Simulation summary

At the HSE06 level, KCu3S2 (C2/m) shows a cell volume per atom of 18 Å3/atom. Measurements on it find a volume of 18.23 Å³/atom (diffraction). According to r²SCAN+U, NiLiAsO4 (Imma) has a ρ_calc of 5.03 g/cc and a formation energy ΔE_cp relative to the most competing phases of 2 meV atom⁻¹. At the HSE06 level, CuAuBr4 (P42/m) shows a calculated VBM–CBM gap of 1.2 eV. According to a learned potential, Ni4Fe3As4 (I-42m) (pair: Fe Ni) has a minimum MLIP antisite pair formation energy (cells relaxed with the MLIP, not with DFT) of 0.29 eV and a lowest alternative site-ordering energy with the crystal as zero, by MLIP on cells optimised with the MLIP and not DFT (smallest cells, or any cell when clearly below zero) of 64 meV atom⁻¹. At the r²SCAN+rVV10 level, La(OH)3·H2O (Pm) shows a cell volume per atom of 9 Å3/atom. At the r²SCAN+rVV10 level, MgSnO6H6 (R3) shows a heat of formation of -1.6 eV per atom. According to r2SCAN, Rh6Mn5Hf (C2/m) has a cell volume per atom of 14 Å3/atom. According to r²SCAN+U, FeCs2O4 (C2/m) has a heat of formation of -1.4 eV per atom. According to r2SCAN, elpasolite Cs2NaYBr6 (Fm-3m) has a ρ_calc of 3.91 g/cc, a formation energy ΔE_cp relative to the most competing phases of -14 meV atom⁻¹ and an energy of cohesion of 3.56 eV per atom. As measured, Cs2NaYBr6 (Fm-3m) has a density of 3.9 g/cm³ (Ce-doped). According to r2SCAN, SnLiCsAs2 (I-4m2) has an electronic dielectric permittivity ε_el (r2SCAN meta-GGA) of 9.03. At the r2SCAN level, RhLu (Pm-3m) shows a total magnetic moment per atom of 0.0 μB per atom. At the r²SCAN+rVV10 level, RbCs2Cl3 (P4/mmm) shows a calculated lowest direct bandgap of 5.92 eV. At the r²SCAN+rVV10 level, ordered Ba0.5Sr0.5I2 (Pmn2_1) shows a ρ_calc of 5.02 g/cc, a formation energy ΔE_cp relative to the most competing phases of 13 meV atom⁻¹ and an energy of cohesion of 3.67 eV per atom. According to r2SCAN, FeV11B8 (P2/m) has a largest atomic magnetic moment of 2.19 μB, a magnetisation μ_0M of 0.11 T, a magnitude of the spin polarization at the Fermi level of 29 % and an energy of the lowest non-ferromagnetic order relative to the ferromagnetic state of 16 meV per magnetic atom. At the r²SCANh level, Zn4KAsP2 (P4/mmm) shows a cell volume per atom of 21 Å3/atom. At the r2SCAN level, RhZr2Hf (I-42m) shows a total magnetic moment per atom of 0.1 μB per atom. At the r²SCAN+D4 level, α-TiNBr shows a ρ_calc of 4.25 g/cc. According to PBE, K6AsI3 (R-3) has a ρ_calc of 2.07 g/cc, a formation energy ΔE_cp relative to the most competing phases of 48 meV atom⁻¹ and an energy of cohesion of 2.20 eV per atom. According to a fit to the RPA's screening (on r²SCAN's bands), scheelite HfGeO4 has an inverse screening radius of 1.52 Å⁻¹. At the r2SCAN level, SbTe (P-3m1) shows a total magnetic moment per atom of 0.0 μB per atom. At the PBE level, β-MoB (Cmcm) shows a total magnetic moment per atom of 0.0 μB per atom. According to r²SCAN+U fit to orders, Mo2FeO4 (I4_1/amd) (transition: Néel) has a Curie–Weiss temperature Θ_CW from exchange parameters fitted to magnetic orderings of -898 K. According to r²SCANh, KNaTa2O6 (Fm-3m) has a calculated VBM–CBM gap of 3.5 eV. At the r2SCAN level, BiLa2LiO6 (P2_1/c) shows a first-step weight loss due to O2 release of 1.4 %. At the r²SCAN+rVV10 level, IO2 (P21/c) shows a heat of formation of -0.3 eV per atom. At the PBE level, Nb2Er3B10 (P6/mmm) shows a compression modulus of 214 GPa. According to r2SCAN, Li6RbSe3 (R-3m) has a calculated VBM–CBM gap of 0.0 eV. At the PBE against the same mixture level, ordered Sc0.5Al0.5N (R-3m) (compare: mixture) shows a formation energy from competing phases (GGA-PBE) of 172 meV atom⁻¹. According to r²SCAN+U, Fe4MnKO8 (C2/m) has a ρ_calc of 4.29 g/cc and a formation energy ΔE_cp relative to the most competing phases of 55 meV atom⁻¹. According to r2SCAN, Al2CaO4 (Fd-3m) has a ρ_calc of 3.49 g/cc and an energy of cohesion of 6.13 eV per atom. Measurements on Al2CaO4 (monoclinic, P21/c) find a density of 2.98 g/cm³ (298 K). According to r²SCAN+rVV10, matlockite-type PbBrF has a heat of formation of -1.9 eV per atom. At the r²SCAN+U level, CrKF3 (C2/m) shows a heat of formation of -2.9 eV per atom.